Simulation summary

We ran DFT-PBEsol on F$_3$Lu [P$\bar{3}$m1, no. 164] (under 12 GPa) (remark: doubtful) and found that its cell volume per atom is 12 Å³/atom.
When Hf$_2$Ni [Fm$\bar{3}$m, no. 225] is calculated with DFT-r2SCAN, the cell volume per atom is 20 Å³/atom. Experiment gives Hf2Ni (I4/mcm) a volume of 17.95 Å³/atom (diffraction).
When ordered Cd$_{0.5}$Zn$_{0.5}$Te [P$\bar{4}$m2, no. 115] is calculated with DFT-PBEsol, the conduction-band effective mass is 0.07 m₀.
We ran DFT (LDA) on FeIr3 [Pm-3m] (remark: doubtful) and found that its avg. Fermi velocity v$_F$ is 5.612 10⁵ m/s and its maximum site-projected spin moment is 0.000 μ_B.
When Cl$_3$P$_3$Sb$_2$V$_2$ [Pmm2, no. 25] (under 1 GPa) is calculated with DFT-PBEsol, the magnetization M is 0.4 μB/atom.
When ordered Ga$_{0.5}$Al$_{0.5}$P [Cm, no. 8] is calculated with DFT-PBE, the cell volume per atom is 21 Å³/atom.
When ordered SnS$_{0.5}$Se$_{0.5}$ [R$\bar{3}$m, no. 166] (under 2 GPa) is calculated with DFT-PBE, the lattice parameter along the a axis is 4.156 Å, the lattice constant c is 20.30 Å, the theoretical density is 5.716 g/cc, the nearest-neighbor distance averaged over all atoms is 2.916 Å and the mean bond length between the Sn site and its 6 nearest neighbours is 2.936 Å.
We ran DFT-PBEsol on ordered In$_{0.75}$Ga$_{0.25}$P$_{0.5}$As$_{0.5}$ [Amm2, no. 38] and found that its lattice parameter along the a axis is 4.161 Å, its b is 8.295 Å, its lattice constant c is 11.76 Å, its theoretical density is 5.122 g/cc, its nearest-neighbor distance averaged over all atoms is 2.495 Å and its d$_{min}$(P–first shell) is 2.405 Å.